Calculated properties

SrPdIn (space group P-62m), (10-10) face, 6.5 Å thick layer; r²SCAN (remark: doubtful); electronic density of states near the Fermi level (within about 0.2 eV) 0.396 states/eV per atom
Cs₂Al₂P₂S (space group C2/m); DFT-LDA (remark: doubtful: it includes the strain energy of another functional's geometry); enthalpy of formation -0.9 eV/atom
Sr2PtZn (space group P21/m), (100) surface, 5.8 Å film; HISS (remark: doubtful: it includes the strain energy of another functional's geometry); surface energy per unit area 0.5 J/m^2
Y₃FeAl₃Sn₂ (space group P-62m), neutral yttrium on the aluminum site, 27 atoms per supercell, pure elements as reference; HSE (remark: doubtful: it includes the strain energy of another functional's geometry); defect formation enthalpy ΔH_f 1.2 eV
ZrPt₄S₅Se₅ (space group Cm), two-dimensional (2D) nanosheet, thickness 1 layer; HISS+SOC; calculated energy gap 1.9 eV
NbMoN (space group P3m1); MACE-MPA-0 (machine-learned potential); enthalpy of formation -0.5 eV/atom
ordered InTe₀.₅Se₀.₅ (space group P-3m1), neutral interstitial xenon, 32-atom simulation cell; evGW@r2SCAN; calculated max. energy gap near E_F 0.713 eV; calculated HOMO-LUMO energy gap ΔE_HL 0.713 eV
KFeCl₄ (potassium tetrachloroferrate(III)) (space group P2₁/c), (001) face, 14.6 Å thick layer; r²SCAN; conduction band minimum below the vacuum level 5.6 eV
Pb₂SO₄F₂ (space group C2/c), (001) face, 12.3 Å thick layer; r²SCAN; calculated minimum direct band gap 4.435 eV
Sc₂Ni₃Zn (space group P6₃/mmc); MS-PBEl; electronic density of states near the Fermi level (within about 0.4 eV) 0.601 states/eV per atom
Sr₂AuIn₇ (space group P4mm), neutral interstitial nitrogen, 30-atom simulation cell; GGA-PBEsol; electronic density of states near the Fermi level (within about 0.4 eV) 0.335 states/eV per atom
Fe₃Al (triiron aluminide) (space group Fm-3m); TM; electronic density of states near the Fermi level (within about 0.4 eV) 0.953 states/eV per atom; spin polarization ratio near the Fermi energy -33.47 %; highest spin moment of any atom 2.322 Bohr magnetons [measured: ordered moment = 1.5 μB (for Fe)]
ordered Ga₂.₅Al₀.₅NAs₂ (space group Cm); GGA-PBEsol; volume 18 Å^3/atom
CuHg₂GaSe₄ (space group I-42m), sodium-on-mercury substitution, 1 out of 8; GGA-PBEsol; substitution energy -0.8 eV
CaAg₂In, (10-10) surface slab, slab thickness of about 8 Å, indexed in the ordered cell, Ag atoms nearest the surface replaced with Cd; BEEF-vdW; electronic density of states near the Fermi level (within about 0.2 eV) 0.517 states/eV per atom
SrYPt₂P₂ (space group P-3m1), (11-20) face, 4.1 Å thick layer; GGA-PBEsol; surface energy per unit area 1.3 J/m^2